First-principles data

Within GGA-PBEsol, In6NI3 in #225 is found to have a density of 5.268 g/cm³, a mean distance to the nearest neighbour of 2.781 Å, a lattice constant a of 11.10 Å and a mean distance from the In site to its first shell of neighbours of 2.396 Å.
Within GGA-PBE, HfMoN2 in P-3m1 (+1.6% biaxial strain in the (10-10) plane) is found to have a lattice constant c of 5.900 Å, a density of 11.14 g/cm³, a mean distance to the nearest neighbour of 2.243 Å, a shortest distance from Mo to its first shell of neighbours of 2.229 Å, a longest distance from Mo to its first shell of neighbours of 2.235 Å and a strain normal to the (10-10) plane of -1.047 %.
A 2D sheet of tungsten ditelluride (biaxial strain ε∥ = -1.5%) was studied in GGA-PBE, where its mean distance to the nearest neighbour equals 2.735 Å, its height between the outermost atoms equals 3.679 Å, its shortest distance from W to its first shell of neighbours equals 2.735 Å and its longest distance from W to its first shell of neighbours equals 2.735 Å.
Within GGA-PBEsol, MnFePd6 in #225 ((001) biaxial strain, ε = -1.5%) (remark: doubtful) is found to have a spin polarisation near the Fermi level of -23.67 %.
titanium orthosilicate in #164 (at 8 gigapascals) was studied in GGA-PBE, where its hole mass (harmonic mean over directions) equals 1.107 m_e.
L12 NiPt3 in #221 was studied in rev-vdW-DF2, where its net magnetic moment equals 0.2 μB/atom.
Sc2InGaO6 in #187 was studied in rSCAN, where its formation energy equals -2.9 eV/atom.
TaNbVN3 in P3m1 (-1% uniaxial strain along [1-100]) was studied in DFT-LDA, where its mean transverse strain equals 0.225 %.
Within AM05, NbNO in #109 is found to have a calculated smallest direct gap of 1.360 eV. In the lab, NbNO (P21/c) shows an optical gap of 2.1 eV (at an unstated temperature, on a film).
Within GGA-PBEsol, a 2D sheet of SrHfS6 (remark: doubtful) is found to have a work function of 6.0 eV.
Mg2SnGeO6 in #146 was studied in rigid-ion Morse (force field), where its volume equals 11 Å³/atom.
Within GGA-PBE, BaCaHf2O6 in P4/mmm is found to have a lattice constant a of 5.886 Å, a lattice constant c of 4.157 Å, a density of 7.269 g/cm³, a mean distance to the nearest neighbour of 2.250 Å, a shortest distance from O to its first shell of neighbours of 2.078 Å and a longest distance from O to its first shell of neighbours of 2.081 Å.
KSnI2Br in Amm2 was studied in r²SCAN, where its volume equals 46 Å³/atom.
Within MACE-MPA-0 (machine-learned potential), TaWCSi in C2/m (remark: without LO-TO splitting) is found to have a highest zone-center phonon frequency of 471 cm-1.
ordered PtS1.4Se0.6 in #156 (10% unlike-species pairs, P3m1 ordering) was studied in r2SCAN+rVV10 (remark: doubtful: it includes the strain energy of another functional's geometry), where its formation energy equals -0.5 eV/atom.
NbW in #221 (at 12 gigapascals) was studied in GGA-PBE (remark: doubtful: the k-mesh, or the interpolation on it, may be too coarse), where its density of states within about 0.2 eV of the Fermi level equals 0.560 states/eV per atom and its enthalpy relative to the Cmmm structure equals 12.23 meV/atom.
Within GGA-PBEsol, PdNi6CuIn4 in #25 is found to have a calculated band gap of 0.0 eV.
ordered In0.25Al0.75N in #156 (at 8 gigapascals) was studied in GGA-PBEsol, where its volume equals 11 Å³/atom.
Ru2FeBi in #225 was studied in GGA-PBE (remark: without LO-TO splitting), where its highest zone-center phonon frequency equals 170 cm-1.
iron in #225 ((110) biaxial strain, ε = +3%) was studied in GGA-PBEsol (remark: doubtful), where its energy relative to the unstrained cell equals 34.02 meV/atom and its mean in-plane stress, positive in tension equals 13.99 GPa.
Within GGA-PBEsol, LaLuAl2O6 in #121 ((001) biaxial strain, ε = +3%) is found to have an energy relative to the unstrained cell of 17.60 meV/atom and a mean in-plane stress, positive in tension of 8.758 GPa.
Within PET-OMat-S (machine-learned potential), RhCo3 in #221 is found to have a lowest optical phonon at the zone centre (negative if imaginary) of 125.5 cm⁻¹.
Within GGA-PBE, SiIn in #186 is found to have a formation energy of 0.5 eV/atom.
Within WC, CaZrIr6Si4 in #191 is found to have a density of states within about 0.4 eV of the Fermi level of 0.357 states/eV per atom.